Simulation summary

Compound, Symmetry, Functional, Volume [Å³ per atom], lab value
GeILa, P-3m1, LDA, 30.4, -
InS2Tl, P6_3/mmc, r2SCAN+rVV10, 23.8, InS2Tl (R-3m): volume 23.39 Å³/atom (diffraction)